First-principles data

* Mo<sub>4</sub>S<sub>5</sub>Te<sub>3</sub> in Pm: PBE+D3(BJ) shortest distance from Te to its first shell of neighbours 2.692 Å, longest distance from Te to its first shell of neighbours 2.704 Å
* Zr<sub>3</sub>Si<sub>3</sub>N<sub>8</sub> in R3, (0001)-plane biaxial strain: +2.4%, cell clamped out of plane: vdW-DF-C09 calculated smallest direct gap 2.328 eV
* TiSi<sub>2</sub>O<sub>6</sub> in C222: PBEsol hole mass (harmonic mean over directions) 2.094 m_e
* SrPbV2O6 in Amm2: r2SCAN net moment 0.00 μB/atom
* WMo₂ReS₈, atomically thin sheet, +1.2% biaxial strain in its plane: PBE mean distance to the nearest neighbour 2.404 Å, height between the outermost atoms 3.105 Å, shortest distance from Mo to its first shell of neighbours 2.404 Å, longest distance from Mo to its first shell of neighbours 2.472 Å
* NdY<sub>2</sub>O<sub>4</sub>Cl in P4/mmm: SevenNet-0 (machine-learned potential) energy of formation -3.23 eV/atom
* CsCl-type LiAu: PBEsol volume 14.3 Å³/atom
* Al<sub>4</sub>P<sub>3</sub>Sb in Amm2: r2SCAN volume 22.5 Å³/atom
* Ca2SeSO6 in Pmn21: MS2 calculated smallest direct gap 4.851 eV
* CoAg in Pmmn: EAM (force field) (remark: doubtful: it relaxed to a cell whose proportions differ from the given one's by over 8%) energy relative to the P-6m2 order -10.90 meV/atom
* Cu3Al in P4/mmm: PBE density of states within about 0.2 eV of the Fermi level 0.298 states/eV per atom, mean Fermi velocity 10.67 10⁵ m/s
* cubic Ag2O in Pn-3m: HSE06 calculated band gap 1.23 eV; vs measured: band gap = 1.2 eV
* Hf3TiS8 in I-42m: PBEsol volume 19.6 Å³/atom
* IrCo2Al in P4/mmm: BLYP (remark: doubtful: it includes the strain energy of another functional's geometry) energy of formation -0.19 eV/atom
* MoAg in Cmmm: RPBE density of states within about 0.2 eV of the Fermi level 0.726 states/eV per atom, mean Fermi velocity 5.455 10⁵ m/s
* LiPb2ReO6 in Fm-3m: PBEsol lowest optical phonon at the zone centre (negative if imaginary) -148.4 cm⁻¹
* WC-type CrC: PBEsol density 6.604 g/cm³, mean distance to the nearest neighbour 2.018 Å, lattice constant a 2.672 Å, lattice constant c 2.603 Å, mean distance from the Cr site to its 6 nearest neighbours 2.018 Å
* perovskite KNiF<sub>3</sub>, under biaxial strain of -0.75% in the (001) plane: MACE-MPA-0 (machine-learned potential) (remark: not the ground state; without LO-TO splitting) top optical phonon 419 cm-1; vs measured: unstrained KNiF3 (cubic perovskite, Pm-3m): highest zone-centre phonon = 446 cm⁻¹ (infrared-active stretching mode, infrared spectroscopy)
* rhombohedral WS<sub>2</sub>, (0001)-plane biaxial strain: -4.5%, cell clamped out of plane: GW (G₀W₀@PBEsol) calculated smallest direct gap 2.484 eV; vs measured: unstrained WS2 (3R, R3m): smallest direct gap = 2.06 eV (77 K, A exciton transition energy, exciton binding not added)
* Bi3SbSTe5 in P1: r2SCAN+D3(BJ) calculated band gap 0.48 eV
* IrCo<sub>3</sub> in P-6m2: PBE volume 12.1 Å³/atom
* SiGe in Ama2: SCAN calculated smallest direct gap 0.661 eV
* AuAgAl<sub>4</sub> in Cccm, same cell size and shape as AuCuAl<sub>4</sub>: PBEsol density of states within about 0.4 eV of the Fermi level 0.326 states/eV per atom
* Lu<sub>2</sub>MnS<sub>4</sub> thiospinel, [110] axis strained uniaxially by +0.5%: PBEsol volume 22.2 Å³/atom; vs measured: unstrained Lu2MnS4 (Fd-3m): volume = 23.26 Å³/atom (diffraction)